DFT results

formula	space group	case	measured	functional	remark	net magnetization [Bohr magnetons per atom]
Ti3Pt3Ni2	Ibam	-	-	DFT-PBE	-	0.0
L21 MnPd2Sb	-	-	saturation moment per atom 1.1 μB (L2_1 Heusler)	DFT-r2SCAN	-	1.1
TaMoCo6	P4/mmm	-	-	DFT-PBE	doubtful	0.1
Fe3Co5	Pmm2	under uniaxial strain of -1.5% in the [001] direction	-	DFT-PBE	-	2.1
BaEuSi4	P-3m1	-	-	PBE+D4+U	-	1.2
Co4AlSiO8	F-43m	+2.4% [111] uniaxial strain, lateral dimensions fixed	-	DFT-PBE	-	0.9
Fe2CoPt5	P4/mmm	-	-	r2SCAN+rVV10	-	1.3
Ba2CoAlO5	Imma	-	-	PBE+U	-	0.0
V2O3	Pnma	-	-	TPSS	-	0.7
ReCl6	R-3	-	-	WC	-	0.1
RhCo	R-3m	pressurized to 4.5 GPa	-	rSCAN	-	1.4
Gd2Mo2O7	Fd-3m	+1% uniaxial strain along [001], other dimensions held	unstrained Gd2Mo2O7 (cubic pyrochlore, Fd-3m): saturation moment per atom 1.436 μB (powder, 2.5 K, magnetisation)	DFT-PBEsol	-	1.6
Mn6AlBSb	P-6	spins alternating (0001) planes	-	DFT-PBE	-	0.8
CoPtNi2	C2/m	-	-	DFT-PBEsol	-	0.8
calcite-type MnCO3	-	biaxially strained by +2% in the (10-10) plane	-	DFT-PBE	-	0.0
PtSnV2Se8	P3m1	biaxially strained by +2% in the (0001) plane	-	rev-vdW-DF2	-	0.2